Simulation summary

compound & space group & method & result & measured \\
\hline
Ti2Ba3O6 & I4/mmm & r2SCAN meta-GGA & electron-phonon coupling parameter λ_ep 0.30; percentage of the electron-phonon coupling constant λ from the three lowest branches 7 %; superconducting transition temperature 0.00 K; anisotropic superconducting transition temperature 0.00 K; electronic specific heat coefficient γ including electron-phonon enhancement 7.7 mJ/(K² mol of formula units); D(E_F) including both spins 0.23 per eV per atom & - \\
Ti6CN5 & C2/m & r2SCAN meta-GGA & electron-phonon coupling parameter λ_ep 0.52; percentage of the electron-phonon coupling constant λ from the three lowest branches 15 %; superconducting transition temperature 3.4 K; anisotropic superconducting transition temperature 3.6 K; McMillan superconducting critical temperature 3.8 K; T_c^AD 3.9 K & - \\
Ru2CaAs2 & I4/mmm & r2SCAN meta-GGA & electron-phonon coupling parameter λ_ep 0.27; percentage of the electron-phonon coupling constant λ from the three lowest branches 51 %; superconducting transition temperature 0.00 K; anisotropic superconducting transition temperature 0.00 K; electronic specific heat coefficient γ including electron-phonon enhancement 4.0 mJ/(K² mol of formula units); D(E_F) including both spins 0.27 per eV per atom & - \\
GaCuPt6 & Fm-3m & r2SCAN meta-GGA & electron-phonon coupling parameter λ_ep 0.69; percentage of the electron-phonon coupling constant λ from the three lowest branches 27 %; superconducting transition temperature 2.8 K; anisotropic superconducting transition temperature 3.5 K; McMillan superconducting critical temperature 3.0 K; T_c^AD 3.1 K & - \\
In2NiDy & Cmcm & r2SCAN meta-GGA & electron-phonon coupling parameter λ_ep 0.27; percentage of the electron-phonon coupling constant λ from the three lowest branches 24 %; superconducting T_c without 4f moments 0.00 K; SC transition temperature including gap anisotropy in the absence of 4f moments 0.00 K; electronic specific heat coefficient γ including electron-phonon enhancement 4.8 mJ/(K² mol of formula units); D(E_F) including both spins 0.40 per eV per atom & - \\
GaMg & I41/a & r2SCAN meta-GGA & electron-phonon coupling parameter λ_ep 0.51; percentage of the electron-phonon coupling constant λ from the three lowest branches 23 %; superconducting transition temperature 1.0 K; anisotropic superconducting transition temperature 1.0 K; McMillan superconducting critical temperature 1.2 K; T_c^AD 1.2 K & - \\
Ba3Nb4O12 & Im-3m & r2SCAN meta-GGA & electron-phonon coupling parameter λ_ep 0.23; percentage of the electron-phonon coupling constant λ from the three lowest branches 3 %; superconducting transition temperature 0.00 K; anisotropic superconducting transition temperature 0.00 K; electronic specific heat coefficient γ including electron-phonon enhancement 11 mJ/(K² mol of formula units); D(E_F) including both spins 0.20 per eV per atom & - \\
tricopper silicide & Imm2 & r2SCAN meta-GGA & electron-phonon coupling parameter λ_ep 0.29; percentage of the electron-phonon coupling constant λ from the three lowest branches 38 %; superconducting transition temperature 0.00 K; anisotropic superconducting transition temperature 0.00 K; electronic specific heat coefficient γ including electron-phonon enhancement 2.9 mJ/(K² mol of formula units); D(E_F) including both spins 0.24 per eV per atom & - \\
platinum monoboride & P-3m1 & r2SCAN meta-GGA & electron-phonon coupling parameter λ_ep 0.11; percentage of the electron-phonon coupling constant λ from the three lowest branches 64 %; superconducting transition temperature 0.00 K; anisotropic superconducting transition temperature 0.00 K; electronic specific heat coefficient γ including electron-phonon enhancement 0.47 mJ/(K² mol of formula units); D(E_F) including both spins 0.09 per eV per atom & - \\
GaPdDy & Pnma & r2SCAN meta-GGA & electron-phonon coupling parameter λ_ep 0.55; percentage of the electron-phonon coupling constant λ from the three lowest branches 32 %; superconducting T_c without 4f moments 1.1 K; SC transition temperature including gap anisotropy in the absence of 4f moments 1.1 K; McMillan superconducting critical temperature in the absence of 4f moments 1.2 K; T_c (Allen-Dynes, no 4f moments) 1.3 K & - \\
Re2Sc & P63/mmc & r2SCAN meta-GGA & electron-phonon coupling parameter λ_ep 0.62; percentage of the electron-phonon coupling constant λ from the three lowest branches 10 %; superconducting transition temperature 3.2 K; anisotropic superconducting transition temperature 3.7 K; McMillan superconducting critical temperature 3.4 K; T_c^AD 3.5 K & superconducting temperature = 4.2 K (MgZn2 type) \\
ZnPd5P & P4/mmm & r2SCAN meta-GGA & electron-phonon coupling parameter λ_ep 0.22; percentage of the electron-phonon coupling constant λ from the three lowest branches 39 %; superconducting transition temperature 0.00 K; anisotropic superconducting transition temperature 0.00 K; electronic specific heat coefficient γ including electron-phonon enhancement 5.7 mJ/(K² mol of formula units); D(E_F) including both spins 0.28 per eV per atom & - \\
Pd4Ni5 & I4/mmm & DFT (PBEsol) & spin-resolved e-ph coupling parameter λ (minority spin) 0.42; minority-spin transport electron-phonon coupling constant 0.45 & - \\
In3Rh4Mn & P4/mmm & DFT (PBEsol) & spin-resolved e-ph coupling parameter λ (minority spin) 0.071; minority-spin transport electron-phonon coupling constant 0.073 & - \\
Co2GdB2 & I4/mmm & DFT (PBEsol) & spin-resolved e-ph coupling parameter λ (minority spin) 0.20; minority-spin transport electron-phonon coupling constant 0.21 & - \\
Al3RhSc3Si2 & P-62m & r2SCAN meta-GGA & electron-phonon coupling parameter λ_ep 0.29; percentage of the electron-phonon coupling constant λ from the three lowest branches 26 %; superconducting transition temperature 0.00 K; anisotropic superconducting transition temperature 0.00 K; electronic specific heat coefficient γ including electron-phonon enhancement 8.2 mJ/(K² mol of formula units); D(E_F) including both spins 0.30 per eV per atom & - \\
1T-NiTe2 & P-3m1 & r2SCAN meta-GGA & electron-phonon coupling parameter λ_ep 0.47; percentage of the electron-phonon coupling constant λ from the three lowest branches 56 %; superconducting transition temperature 0.51 K; anisotropic superconducting transition temperature 0.65 K; McMillan superconducting critical temperature 0.61 K; T_c^AD 0.62 K & - \\
Pt8Ti & I4/mmm & PBEsol with spin–orbit coupling & electron-phonon coupling parameter λ_ep 0.32; percentage of the electron-phonon coupling constant λ from the three lowest branches 19 %; superconducting transition temperature 0.00 K; anisotropic superconducting transition temperature 0.00 K; electronic specific heat coefficient γ including electron-phonon enhancement 27 mJ/(K² mol of formula units); D(E_F) including both spins 0.96 per eV per atom & - \\
YbMgGa4 & P-6m2 & PBEsol with spin–orbit coupling & electron-phonon coupling parameter λ_ep 0.17; percentage of the electron-phonon coupling constant λ from the three lowest branches 31 %; superconducting transition temperature 0.00 K; anisotropic superconducting transition temperature 0.00 K; electronic specific heat coefficient γ including electron-phonon enhancement 5.6 mJ/(K² mol of formula units); D(E_F) including both spins 0.34 per eV per atom & - \\
Ga6Er & P4/nbm & r2SCAN meta-GGA & electron-phonon coupling parameter λ_ep 0.58; percentage of the electron-phonon coupling constant λ from the three lowest branches 28 %; superconducting T_c without 4f moments 1.1 K; SC transition temperature including gap anisotropy in the absence of 4f moments 2.1 K; McMillan superconducting critical temperature in the absence of 4f moments 1.3 K; T_c (Allen-Dynes, no 4f moments) 1.3 K & - \\
HgSb2 & P-3m1 & r2SCAN meta-GGA & electron-phonon coupling parameter λ_ep 0.78; percentage of the electron-phonon coupling constant λ from the three lowest branches 56 %; superconducting transition temperature 2.4 K; anisotropic superconducting transition temperature 2.4 K; McMillan superconducting critical temperature 2.6 K; T_c^AD 2.7 K & - \\
CaNbO3 & Pnma & r2SCAN meta-GGA & electron-phonon coupling parameter λ_ep 0.35; percentage of the electron-phonon coupling constant λ from the three lowest branches 6 %; superconducting transition temperature 0.16 K; anisotropic superconducting transition temperature 0.19 K; McMillan superconducting critical temperature 0.19 K; T_c^AD 0.19 K & - \\
Mg2Pt5B & I4mm & r2SCAN meta-GGA & electron-phonon coupling parameter λ_ep 0.21; percentage of the electron-phonon coupling constant λ from the three lowest branches 34 %; superconducting transition temperature 0.00 K; anisotropic superconducting transition temperature 0.00 K; electronic specific heat coefficient γ including electron-phonon enhancement 8.3 mJ/(K² mol of formula units); D(E_F) including both spins 0.36 per eV per atom & - \\
Al4La & I4/mmm & r2SCAN meta-GGA & electron-phonon coupling parameter λ_ep 0.53; percentage of the electron-phonon coupling constant λ from the three lowest branches 43 %; superconducting transition temperature 1.4 K; anisotropic superconducting transition temperature 1.4 K; McMillan superconducting critical temperature 1.6 K; T_c^AD 1.7 K & - \\
Al6PdRu5 & Immm & r2SCAN meta-GGA & electron-phonon coupling parameter λ_ep 0.28; percentage of the electron-phonon coupling constant λ from the three lowest branches 14 %; superconducting transition temperature 0.00 K; anisotropic superconducting transition temperature 0.00 K; electronic specific heat coefficient γ including electron-phonon enhancement 23 mJ/(K² mol of formula units); D(E_F) including both spins 0.64 per eV per atom & - \\
tantalum hemicarbide & Pnnm & r2SCAN meta-GGA & electron-phonon coupling parameter λ_ep 0.22; percentage of the electron-phonon coupling constant λ from the three lowest branches 27 %; superconducting transition temperature 0.00 K; anisotropic superconducting transition temperature 0.00 K; electronic specific heat coefficient γ including electron-phonon enhancement 1.9 mJ/(K² mol of formula units); D(E_F) including both spins 0.23 per eV per atom & Ta2C (P-3m1): superconducting temperature = 3.26 K \\
Al2TaTi3C2 & P3m1 & PBEsol with spin–orbit coupling & electron-phonon coupling parameter λ_ep 0.20; percentage of the electron-phonon coupling constant λ from the three lowest branches 21 %; superconducting transition temperature 0.00 K; anisotropic superconducting transition temperature 0.00 K; electronic specific heat coefficient γ including electron-phonon enhancement 8.5 mJ/(K² mol of formula units); D(E_F) including both spins 0.37 per eV per atom & - \\
AuMg2Sr & Cmcm & PBEsol with spin–orbit coupling & electron-phonon coupling parameter λ_ep 0.29; percentage of the electron-phonon coupling constant λ from the three lowest branches 22 %; superconducting transition temperature 0.00 K; anisotropic superconducting transition temperature 0.00 K; electronic specific heat coefficient γ including electron-phonon enhancement 7.0 mJ/(K² mol of formula units); D(E_F) including both spins 0.57 per eV per atom & - \\
Ir4Ca3Ge4 & I-43m & r2SCAN meta-GGA & electron-phonon coupling parameter λ_ep 0.79; percentage of the electron-phonon coupling constant λ from the three lowest branches 20 %; superconducting transition temperature 5.0 K; anisotropic superconducting transition temperature 5.1 K; McMillan superconducting critical temperature 5.5 K; T_c^AD 5.7 K & superconducting temperature = 1.8 K (roughly, from the heat capacity, on a polycrystal) \\
Sc5AsS5 & C2/m & r2SCAN meta-GGA & electron-phonon coupling parameter λ_ep 0.26; percentage of the electron-phonon coupling constant λ from the three lowest branches 7 %; superconducting transition temperature 0.00 K; anisotropic superconducting transition temperature 0.00 K; electronic specific heat coefficient γ including electron-phonon enhancement 10 mJ/(K² mol of formula units); D(E_F) including both spins 0.31 per eV per atom & - \\
InZn2Rh4Hf & P4/mmm & PBEsol with spin–orbit coupling & electron-phonon coupling parameter λ_ep 0.09; percentage of the electron-phonon coupling constant λ from the three lowest branches 29 %; superconducting transition temperature 0.00 K; anisotropic superconducting transition temperature 0.00 K; electronic specific heat coefficient γ including electron-phonon enhancement 3.8 mJ/(K² mol of formula units); D(E_F) including both spins 0.18 per eV per atom & - \\
Mo6WV & P4/mmm & r2SCAN meta-GGA & electron-phonon coupling parameter λ_ep 0.31; percentage of the electron-phonon coupling constant λ from the three lowest branches 12 %; superconducting transition temperature 0.00 K; anisotropic superconducting transition temperature 0.00 K; electronic specific heat coefficient γ including electron-phonon enhancement 12 mJ/(K² mol of formula units); D(E_F) including both spins 0.49 per eV per atom & - \\